Simulation summary

Compound  Space group  Case  Functional  Remark  Result  lab value
aluminium tungstate  Pbcn, No. 60  -  HSEsol  -  volume 15.2 Å³/atom  -
orthorhombic beryllium silicon nitride  -  -  RPBE  -  volume 8.6 Å³/atom  volume = 8.36 Å³/atom (diffraction)
LiYF4  I41/a  on the r2SCAN structure  G0W0@HSE06  -  computed least direct gap 13.11 eV  band gap = 10.3 eV (scheelite, single crystal)
layered LiCoO2  R-3m  -  PBE0  the highest of several in any direction  LO phonon at Γ 740 cm⁻¹  -
BaTe4O9  C2/c, No. 15  -  HSEsol  -  electronic permittivity 3.94  -
tetragonal Ru2Ge3  -  -  DFT-PBE  -  computed band gap 0.37 eV  band gap = 0.34 eV (tetragonal (high-temperature), high-temperature phase, from resistivity, resistivity vs temperature)
YAH (yttrium monoaluminate)  -  on the r2SCAN structure  CAM-B3LYP  -  computed least direct gap 9.02 eV  -
cubic perovskite TlMnCl3  Pm-3m  -  optB86b-vdW  -  isotropic shear modulus 19.1 GPa; isotropic Young's modulus 49.2 GPa; isotropic Poisson's ratio 0.290; elastic constant C11 66.9 GPa; elastic constant C12 25.1 GPa; elastic constant C13 25.1 GPa  -
L12 FeNi3  -  -  revTPSS  -  lattice constant a 3.487 Å  a = 3.54 Å (L1_2)
HoRh  Pm-3m, No. 221  -  revPBE  -  lattice constant a 3.432 Å  a = 3.387 Å (CsCl type)
rhombohedral titanous fluoride  -  -  optB88-vdW  -  formation energy -3.53 eV/atom  formation enthalpy = -1435 kJ/mol (298 K)
CsSmGeSe4  P212121, No. 19  -  DFT-r2SCAN  -  lattice constant a 6.802 Å; lattice constant b 7.136 Å; lattice constant c 18.549 Å  a = 6.707, b = 7.067, c = 18.334 Å (298 K, diffraction, on the paper's own axes)
tetradymite-type Sb2Te2Se  -  -  revPBE  it relaxed far from the starting structure  formation energy -0.19 eV/atom  -
K3B6O10Br  R3m, No. 160  -  DFT-r2SCAN  -  volume 13.1 Å³/atom  volume = 13.12 Å³/atom (296 K, diffraction)
Na2CdGe2S6  Cc, No. 9  -  r2SCANh  -  volume 24.3 Å³/atom  volume = 23.99 Å³/atom (296 K, diffraction)
dipotassium magnesium dicarbonate  R-3m, No. 166  -  DFT (LDA)  -  bulk modulus 74 GPa  bulk modulus = 57 GPa (single crystal, synchrotron single-crystal XRD in a diamond-anvil cell)
wurtzite BeO  P63mc  -  revPBE+D3  -  highest phonon at Γ with LO-TO splitting 1100 cm⁻¹  zone-centre LO phonon = 1095 cm⁻¹ (wurtzite, single crystal, E1)
delafossite copper(I) gallium oxide  R-3m, No. 166  -  HSEsol  the highest polar mode's  TO phonon at Γ 649 cm⁻¹  -
rock-salt thulium monoarsenide  -  -  PBE0  -  lattice constant a 5.723 Å  a = 5.719 Å (NaCl structure)
braunite (Mn7SiO12)  -  -  r2SCAN+U  -  isotropic shear modulus 66.4 GPa; isotropic Young's modulus 178 GPa; isotropic Poisson's ratio 0.338; elastic constant C11 276 GPa; elastic constant C12 128 GPa; elastic constant C13 133 GPa  -
alpha-TeO2  P41212  -  RPBE  -  static dielectric constant 23.8  static permittivity = 23.4 (single crystal, 298 K)
CrSi  P213  -  DFT (LDA)  -  magnetic moment 0.00 μB/atom  -
chalcopyrite CdGeP2  I-42d  -  vdW-DF2  -  formation energy -0.11 eV/atom  formation enthalpy = -97.2 kJ/mol
chalcopyrite magnesium silicon diphosphide  I-42d, No. 122  -  BLYP  -  computed band gap 1.73 eV  band gap = 2.03 eV (chalcopyrite)
wurtzstannite copper cadmium germanium sulfide  -  on the r2SCAN structure  r2SCAN0  -  computed band gap 2.57 eV  band gap = 2.05 eV (orthorhombic)
rubidium graphite  Fddd, No. 70  -  revPBE  -  longitudinal speed of sound 8.46 km/s; transverse speed of sound 5.16 km/s; Debye temperature 281 K  Debye temperature = 361.9 K (calorimetric, low-temperature calorimetry)
marcasite-type FeSe2  Pnnm  -  DFT-HSE06  -  elastic constant C33 215 GPa; elastic constant C44 75.0 GPa; elastic constant C66 117 GPa  -
chalcopyrite TlCuSe2  -  -  AM05  -  formation energy -0.21 eV/atom  formation enthalpy = -97.91 kJ/mol (298 K, EMF)
monoclinic silver orthovanadate  -  -  DFT-PBE  -  formation energy -1.12 eV/atom  -
cyanospinel zinc potassium cyanide  -  -  r2SCANh  -  bulk modulus 19 GPa  -
TlAsSe2  P21/c  -  rev-vdW-DF2  -  lattice constant a 6.277 Å; lattice constant b 23.803 Å; lattice constant c 12.487 Å; cell angle β 108.31 degrees  -
sursassite (Mn2Al3Si3O11(OH)3)  -  -  HSEsol  -  elastic constant C33 296 GPa; elastic constant C44 69.6 GPa; elastic constant C66 94.6 GPa  -